{"formula": "Fe3Ge", "sg": "Pm-3m", "case": "-0.5% uniaxial strain along [110]", "xc": "PET-OMat-S (machine-learned potential)", "energy relative to the unstrained cell [meV/atom]": 0.173, "uniaxial stress, positive in tension [GPa]": -0.941}
{"formula": "wurtzite cadmium telluride", "sg": "P6_3mc, No. 186", "case": "+1% (0001) biaxial strain", "xc": "PBEsol", "lattice constant a [Å]": 4.631, "lattice constant c [Å]": 7.462, "density [g/cm³]": 5.751, "mean distance to the nearest neighbour [Å]": 2.820, "shortest distance from Te to its first shell of neighbours [Å]": 2.820, "longest distance from Te to its first shell of neighbours [Å]": 2.825, "measured": "unstrained CdTe (hexagonal, P63mc): a = 4.57, c = 7.47 Å; unstrained CdTe (wurtzite, P63mc): density = 5.9 g/cm³ (300 K)"}
{"formula": "ordered MoSSe0.5Te0.5", "sg": "P3m1, No. 156", "case": "biaxially strained by +1% in the (0001) plane, cell otherwise fixed", "xc": "rVV10", "remark": "without LO-TO splitting", "highest zone-center phonon [cm-1]": 402}
{"formula": "IrRhAl intermetallic", "sg": "Pmmm, No. 47", "xc": "r2SCAN", "computed band gap [eV]": 0.00}
{"formula": "Al2TeSe", "case": "sheet", "xc": "PBEsol+D3(BJ)", "remark": "doubtful: it includes the strain energy of another functional's geometry", "formation energy [eV/atom]": -0.30}
{"formula": "PbCd2S3 (lead cadmium sulfide)", "sg": "Cc, No. 9", "case": "under uniaxial strain of -2.4% in the [010] direction", "xc": "PBEsol", "electron effective mass [m_e]": 0.65}
{"formula": "titanium diselenide", "case": "two-dimensional crystal, under an in-plane biaxial strain of -1%", "xc": "PBE", "computed band gap [eV]": 0.00}
{"formula": "Ba2V2AgO6 (barium vanadium silver oxide)", "sg": "I4/mmm, No. 139", "xc": "r2SCAN", "largest spin moment on one atom [μB]": 1.960}
{"formula": "AuCuO", "sg": "Cmme", "xc": "PBEsol", "volume [Å³/atom]": 14.8}
{"formula": "digallium triselenide", "sg": "R-3c, No. 167", "case": "under an applied pressure of 1 GPa", "xc": "PBEsol", "volume [Å³/atom]": 21.0, "measured": "Ga2Se3 (Cc) at ambient pressure: volume = 24.56 Å³/atom (diffraction)"}
{"formula": "ordered Sn0.5Ge0.5S", "sg": "Cm, No. 8", "xc": "r2SCAN+rVV10", "volume [Å³/atom]": 22.7}
{"formula": "hexagonal copper monosulfide", "xc": "PBEsol", "computed band gap [eV]": 0.00}
{"formula": "Hf3Sn3N8 (hafnium tin nitride)", "sg": "P-6, No. 174", "case": "using the Ge3Sn3N8 cell parameters", "xc": "HSE06", "remark": "doubtful: a control may not isolate what it is meant to, or may not be quite as described", "computed smallest direct gap [eV]": 2.406}
{"formula": "Sr2ZnP2 (strontium zinc phosphide)", "sg": "Ibam, No. 72", "xc": "PBE+D3", "formation energy [eV/atom]": -0.97}
{"formula": "PtNi5 intermetallic", "sg": "P2/m, No. 10", "xc": "LDA (VWN)", "magnetic moment [μB/atom]": 0.57}
{"formula": "ordered AgIn0.5Ga0.5O2", "sg": "C2/m, No. 12", "xc": "r2SCAN", "mean distance from the Ag site to its 2 nearest neighbours [Å]": 2.092}
{"formula": "ScB2P3", "sg": "Cmcm", "xc": "LDA", "remark": "doubtful: it includes the strain energy of another functional's geometry", "formation energy [eV/atom]": -0.29}
{"formula": "VNbS4 (vanadium niobium sulfide)", "case": "two-dimensional crystal", "xc": "rSCAN", "electron affinity [eV]": 5.97}
{"formula": "cubic tin(II) telluride", "case": "under an applied pressure of 1.5 GPa", "xc": "MACE-MPA-0 (machine-learned potential)", "volume [Å³/atom]": 31.5, "measured": "SnTe (Fm-3m) at ambient pressure: volume = 31.45 Å³/atom (diffraction)"}
{"formula": "antimony(III) telluride", "case": "two-dimensional crystal", "xc": "r2SCAN", "remark": "without LO-TO splitting", "highest zone-center phonon [cm-1]": 175}
{"formula": "ordered Ge0.25Si0.75O2", "sg": "P312, No. 149", "case": "P312-ordered, unlike-pair fraction 50%", "xc": "PBE+D3", "remark": "doubtful: it includes the strain energy of another functional's geometry", "formation energy [eV/atom]": -2.53}
{"formula": "WMoS4", "sg": "R3m", "case": "+2.25% biaxial strain in the (0001) plane", "xc": "GFN1-xTB (tight binding)", "computed band gap [eV]": 0.53, "measured": "Mo0.5W0.5S2 (R3m): optical gap = 1.87 eV (nanostructure, 1 layer, 295 K, reflectance contrast)"}
{"formula": "In4AlSb5", "sg": "Imm2", "xc": "PBEsol", "formation energy [eV/atom]": -0.08}
{"formula": "LiAg2Ge (lithium silver germanide)", "sg": "Fm-3m, No. 225", "xc": "PBE", "formation energy [eV/atom]": -0.17}
{"formula": "TaNbO5", "sg": "Pm", "case": "-3% uniaxial strain along [001]", "xc": "PBE", "volume [Å³/atom]": 14.0}
{"formula": "Hf2TiVO8", "sg": "Pm", "case": "+2.25% biaxial strain in the (010) plane", "xc": "PET-OMat-S (machine-learned potential)", "volume [Å³/atom]": 19.3}
{"formula": "CdSnO2 (cadmium tin oxide)", "sg": "P4mm, No. 99", "case": "under an applied pressure of 2 GPa", "xc": "r2SCAN+D3(BJ)", "volume [Å³/atom]": 15.9}
{"formula": "Zr2TiNiSi4 (zirconium titanium nickel silicide)", "sg": "Pm, No. 6", "xc": "PBE", "bulk modulus [GPa]": 141}
{"formula": "WCrO6 (tungsten chromium oxide)", "case": "two-dimensional crystal, under an in-plane biaxial strain of +2%", "xc": "PBE", "remark": "doubtful", "electron affinity [eV]": 8.19}
{"formula": "Pb2BiNbO6 (lead bismuth niobium oxide)", "sg": "Amm2, No. 38", "xc": "PBEsol", "computed smallest direct gap [eV]": 1.875}
{"formula": "SnPtS2Se2", "case": "two-dimensional crystal, uniaxial strain of +2% in the sheet plane, transverse to the shortest primitive vector, no Poisson relaxation", "xc": "r2SCAN", "remark": "doubtful", "ionization potential [eV]": 5.76}
{"formula": "ordered Si0.5Ge0.125Sn0.375", "sg": "P2, No. 3", "case": "-1% (001) biaxial strain", "xc": "r2SCAN", "longest distance from Sn to its first shell of neighbours [Å]": 2.719, "strain normal to the (001) plane [%]": 0.818}